HSE06 hybrid DFT run on UAu₂Si₂ [P4/nmm, No. 129] (remark: not the ground state) finished: average volume per atom = 19.1 Å3/atom
r2SCAN meta-GGA run on FePd₄In₅ [P4/mmm, No. 123] finished: net magnetic moment μ = 0.23 μB per atom
GAM run on Sc₆Se₅ [C2/m, No. 12] finished: DOS near EF (about ±0.4 eV) = 0.838 states/eV per atom
r2SCAN+rVV10 run on PbSnSe₂ [Amm2, No. 38] finished: unit-cell parameter a = 4.324 Å, b-axis length = 4.271 Å, c = 11.91 Å, density = 7.306 g cm⁻³, average nearest-neighbor distance ⟨dNN⟩ = 2.765 Å
MS-PBEl run on MoRu₃ [Pmm2, No. 25] finished: calculated band gap = 0.00 eV
rVV10 run on C13H10N4O5 [C2], -3% biaxial strain in the (010) plane (remark: doubtful) finished: effective mass of electrons = 3.63 mₑ
MACE-MPA-0 (machine-learned potential) run on MnAu₂Sn [Fm3̄m, No. 225], -1.5% uniaxial deformation along [111] finished: strain energy = 0.758 meV atom⁻¹, longitudinal stress in uniaxial tension (+) or compression (−) = -0.915 GPa
DFT-LDA run on W4GaTe4Se4 [F-43m] (remark: doubtful: it includes the strain energy of another functional's geometry) finished: formation energy from the elements = -0.33 eV atom⁻¹
MACE-MPA-0 (machine-learned potential) run on orthorhombic Bi₂Se₃, (001)-plane biaxial strain: +1.5%, cell clamped out of plane finished: strain energy = 2.361 meV atom⁻¹, half-trace of the in-plane stress tensor (compression negative) = 0.797 GPa
r2SCAN meta-GGA run on Sn₃SeTe₂ [P3̄m1, No. 164], 17% unlike-species pairs, P3m1 ordering finished: average volume per atom = 30.5 Å3/atom
evGW@r2SCAN run on C2N2 [Pbca], +2% biaxial strain in the (001) plane, other dimensions held finished: calculated band gap = 10.15 eV
PET-OMat-S (machine-learned potential) run on TiCrIrZn [F4̄3m, No. 216], under uniaxial strain of -3% in the [001] direction, other dimensions fixed finished: strain energy = 10.74 meV atom⁻¹, longitudinal stress in uniaxial tension (+) or compression (−) = -8.240 GPa
r2SCAN meta-GGA run on Rb₂PbSe₂O₈ [R3̄m, No. 166] finished: single-crystal elastic constant C13 = 26.36 GPa, single-crystal elastic constant C33 = 76.79 GPa, single-crystal elastic constant C44 = 21.11 GPa, ν (Hill average) = 0.298, isotropic aggregate VP = 3.688 km/s, vt (polycrystal) = 1.979 km/s
HSE06+D3(BJ) run on C₁₀H₁₀Cl₆IN₂P [C2/m, No. 12] finished: calculated Eg^dir = 3.278 eV
PET-MAD-S 1.6+D3(BJ) (machine-learned potential) run on Cd₂Mg₃S₃Se₂ [Imm2, No. 44], biaxially strained by -0.8% in the (010) plane finished: average volume per atom = 24.4 Å3/atom
HSEsol run on stibivanite (Sb₂VO₅) [C2/c, No. 15], antiferromagnetic order between adjacent (001) planes finished: net magnetic moment μ = 0.00 μB per atom
HSE06 hybrid DFT run on Al₇AsSb₆ [I4̄m2, No. 119] finished: calculated Eg^dir = 1.562 eV, directionally averaged hole effective mass (harmonic mean) = 0.205 mₑ
HSE06 hybrid DFT run on Hf₂NbGa₂ [P4/mbm, No. 127] finished: single-crystal elastic constant C33 = 201.9 GPa, single-crystal elastic constant C44 = 116.5 GPa, ν (Hill average) = 0.232, isotropic aggregate VP = 5.015 km/s, vt (polycrystal) = 2.962 km/s, Debye temperature ΘD from the average sound velocity = 369.9 K
r2SCAN meta-GGA run on CrN [P6₃mc, No. 186] finished: formation energy from the elements = -0.51 eV atom⁻¹; vs expt.: CrN (Fm-3m): formation enthalpy = -28.26 kcal/mol (298 K)
DFT (PBEsol) run on GdAgO₂ [R3̄m, No. 166] finished: average volume per atom = 16.8 Å3/atom
DFT (PBEsol) run on Ta₄Rh [I4/m, No. 87] finished: average volume per atom = 16.8 Å3/atom
r2SCAN+SOC run on LuVNO [P4/mmm, No. 123] finished: net magnetic moment μ = 0.00 μB per atom
MS1 run on chalcopyrite CuGaS₂, -1% uniaxial deformation along [110] finished: calculated band gap = 1.19 eV; vs expt.: unstrained CuGaS2 (I-42d): band gap = 2.5 eV (10 K, free-exciton photoluminescence)
r2SCAN+D3(BJ) run on Nb₂CSe₂ [R3̄m, No. 166], C2/m starting geometry finished: DOS near EF (about ±0.2 eV) = 0.215 states/eV per atom, total energy with respect to the P3̄m1 structure = 2.78 meV atom⁻¹